DFT results

formula; space group; system; observed; theory; remark; highest-frequency Γ mode without LO–TO splitting [cm^-1]
Zn4Se3Te; P3m1; -; -; PBEsol; without LO-TO splitting; 236
LiSbOSe; R3m; -; -; vdW-DF-C09; without LO-TO splitting; 348
zincblende gallium antimonide; -; (110) plane strained biaxially by +1.5%, remaining dimensions unchanged; unstrained GaSb (zinc blende, F-43m): highest zone-centre phonon 225.6 cm⁻¹ (Raman scattering); PET-OMat-S+D3(BJ) (machine-learned potential); without LO-TO splitting; 215
intermetallic CoAl3; P4/mmm; biaxial ε_∥ = +0.8%, (001) plane; -; PBEsol; without LO-TO splitting; 315